Computed values

Compound  Space group  System  Method  Remark  Result  lab value
(11-20)-oriented Al3P2As surface  P3m1  7.8 Å thick film  HSE  -  ionization potential 6.1 eV  -
(0 1 0)-oriented GaIn3P2As2 surface  Cm  6.2 Å thick film  MS2  -  ionization potential 5.2 eV  -
(1 1 0)-oriented face-centered cubic cobalt metal surface  -  7.5 Å thick film  GGA-PBE  -  average nearest-neighbour interatomic distance 2.375 Å; distance between the top and bottom atomic planes of the slab 5.951 Å; minimum atomic pair distance r_min 2.362 Å  -
(1 0 0)-oriented AlCoRu surface  I4mm  7.1 Å thick film  GGA-PBEsol  -  average nearest-neighbour interatomic distance 2.443 Å; distance between the top and bottom atomic planes of the slab 5.773 Å; minimum atomic pair distance r_min 2.359 Å  -
Sn8NiCu  C222  -  GGA-PBEsol  -  average distance between Ni and its 8 nearest neighbours 2.698 Å  -
Pb4TeSe3  R3m  -  LDA  -  formation energy from the elements -0.5 eV per atom  -
Ga3Al2P3As2  R3m  (11-20) surface, 7.8 Å film  LDA  -  surface energy per unit area 0.9 J m⁻²  -
NbSe2Br2  P-1  sheet, 1 layer  HSE  -  conduction band minimum below the vacuum level 3.9 eV  -
(1 1 0)-oriented zinc-blende gallium monophosphide surface  -  3.8 Å thick film  LDA  -  conduction band minimum below the vacuum level 4.0 eV  electron affinity 3.45 eV (single crystal, (110) face, cleaved surface, approximate preliminary value, photoemission)
SnBiSbTe4  R3m  neutral Sb vacancy, 28-atom cell, from the pure elements  LDA  -  E_form 1.3 eV  -
(10-10)-oriented PdTiGe surface  P-62m  13.2 Å thick film  GGA-PBEsol  doubtful  DOS within ~0.2 eV of EF 0.522 states/eV per atom  -
CuPt-ordered AlInP2  R3m  neutral P on the In site, supercell size: 28 atoms  GGA-PBEsol  -  theoretical width of the largest electronic gap close to EF 0.834 eV; theoretical energy separation between the highest filled and lowest empty states 0.506 eV  In0.5Al0.5P (zincblende random alloy, F-43m): smallest direct gap 2.6 eV (film, low-temperature optical absorption)